Simulation summary

When WOCl2 (C2/m) (at 3 GPa) is calculated with rev-vdW-DF2, the computed band gap is 0.00 eV.
We ran DFT (PBEsol) on Au2Ag2Ga (P4/mbm) (-2% uniaxial strain along [110]) and found that its computed band gap is 0.00 eV.
When C8H8O2S2 (P-1) is calculated with HSE06+D3, the computed band gap is 2.06 eV.
We ran DFT (r2SCAN) on Pd2SnS6 (C2/m) and found that its computed band gap is 0.48 eV.
When Mg2SnTe4 (I-42m) is calculated with GW (G₀W₀@r2SCAN), the computed band gap is 2.23 eV.
Experiment gives unstrained Bi2Se2Te (alloy, R-3m) a band gap of 0.25 eV (ARPES at 10-80 K). We ran r2SCAN+D3(BJ) on Bi2Se2Te (R3m) (+2% biaxial strain in the (0001) plane) and found that its computed band gap is 0.45 eV.
When TbPtAs (F-43m) is calculated with mBEEF, the computed band gap is 0.00 eV.
When Pd4In3Sn3 (P2/c) is calculated with hybrid DFT (HSE06), the computed band gap is 0.00 eV.
We ran vdW-DF-C09 on Mg4Sc5Ni (P4/mmm) and found that its computed band gap is 0.00 eV.
We ran hybrid DFT (HSE06) on Rb2CaBr4 (I4/mmm) and found that its computed band gap is 5.23 eV.
We ran DFT (PBEsol) on Hf3CrAl2C2 (P3m1) (on the lattice of Ti3CrAl2C2) and found that its computed band gap is 0.00 eV.
We ran hybrid DFT (HSE06) on ThCuNO (P4/nmm) and found that its computed band gap is 1.26 eV.
We ran DFT (r2SCAN) on MnNi5Zn6 (Immm) and found that its computed band gap is 0.00 eV.
We ran vdW-DF-C09 on ordered Cs2PbCl2I0.5Br1.5 (Amm2) and found that its computed band gap is 2.49 eV.
We ran DFT (r2SCAN) on Sn6AlGa2N3 (C2/m) and found that its computed band gap is 0.00 eV.
We ran hybrid DFT (HSE06) on C10H8I2N2Ni (C2/c) (on the lattice of C10H8I2N2Pt) and found that its computed band gap is 2.32 eV.
We ran BEEF-vdW on Co7Ni (P-6m2) and found that its computed band gap is 0.00 eV.
When Cd3HgS2Se2 (R3m) is calculated with DFT-LDA, the computed band gap is 0.19 eV.
When MnFeCo2Ni4 (Pmm2) (-4.5% biaxial strain in the (001) plane) is calculated with WC, the computed band gap is 0.00 eV.
We ran DD-r2SCANH on Cd4TaNbO9 (P3c1) and found that its computed band gap is 4.43 eV.
We ran DFT (r2SCAN) on Sc4Bi3Se (Cmmm) (at 3 GPa) and found that its computed band gap is 0.00 eV.
We ran DFT (PBEsol) on ordered CdS0.4Se0.2Te0.4 (R-3m) and found that its computed band gap is 0.00 eV.
We ran r2SCAN+SOC on Ru2TaVO8 (Imm2) (+2.4% biaxial strain in the (010) plane, other dimensions held) and found that its computed band gap is 0.00 eV.
When SrSnOSe2 (P212121) is calculated with CAM-B3LYP, the computed band gap is 5.25 eV.